{"formula": "Ca₄BiTeSBr", "sg": "I4̄m2", "xc": "MACE-MPA-0 (machine-learned potential)", "cell volume per atom [A^3/atom]": 30.3}
{"formula": "SnO", "sg": "P2₁3", "xc": "PBEsol", "cell volume per atom [A^3/atom]": 17.6, "lab value": "SnO (P4/nmm): volume = 17.46 Å³/atom (diffraction)"}
{"formula": "Pd₂AuSn₂", "sg": "P3̄m1", "xc": "HSE06", "cell volume per atom [A^3/atom]": 19.7}
{"formula": "Cr3Si-type Mo₃Sn", "case": "-1.6% biaxial strain in the (110) plane", "xc": "r2SCAN", "cell volume per atom [A^3/atom]": 16.2}
{"formula": "Mg2Zn3STe4", "sg": "R3m", "case": "+0.5% biaxial strain in the (11-20) plane", "xc": "r2SCAN", "cell volume per atom [A^3/atom]": 28.5}
{"formula": "HfPdIn₂", "sg": "P4/mmm", "xc": "PBEsol+SOC", "cell volume per atom [A^3/atom]": 18.9}
{"formula": "ordered CdS₀.₇₅Te₀.₂₅", "sg": "Amm2", "xc": "LDA", "cell volume per atom [A^3/atom]": 26.5}
{"formula": "Nb2Cr3Mo", "sg": "R-3m", "case": "-0.5% biaxial strain in the (0001) plane", "xc": "HSE06", "cell volume per atom [A^3/atom]": 14.3}
{"formula": "Cd4SSeTe2", "sg": "P-42m", "xc": "PBEsol", "cell volume per atom [A^3/atom]": 30.1}
{"formula": "CaLu₂O₄", "sg": "Fd3̄m", "xc": "PET-OMat-S+D3(BJ) (machine-learned potential)", "cell volume per atom [A^3/atom]": 14.7, "lab value": "CaLu2O4 (Pnma): volume = 13.29 Å³/atom (diffraction)"}
{"formula": "Al6PAs5", "sg": "P-4m2", "case": "at 3 GPa", "xc": "TM", "cell volume per atom [A^3/atom]": 21.4}
{"formula": "Ga₃AlBi₃As", "sg": "Pm", "xc": "HSE06", "cell volume per atom [A^3/atom]": 29.6}
{"formula": "ZrNbSb", "sg": "I4/mmm", "case": "-1% biaxial strain in the (100) plane", "xc": "PET-MAD-S 1.6 (machine-learned potential)", "cell volume per atom [A^3/atom]": 21.1}
{"formula": "orthorhombic Ag₃Sn", "xc": "HSE06", "cell volume per atom [A^3/atom]": 19.1, "lab value": "volume = 18.49 Å³/atom (diffraction)"}
{"formula": "In5N4As", "sg": "Imm2", "xc": "r2SCAN+rVV10", "cell volume per atom [A^3/atom]": 17.4}
{"formula": "Cs₂RbTlF₄", "sg": "P2/m", "xc": "PBEsol", "cell volume per atom [A^3/atom]": 23.9}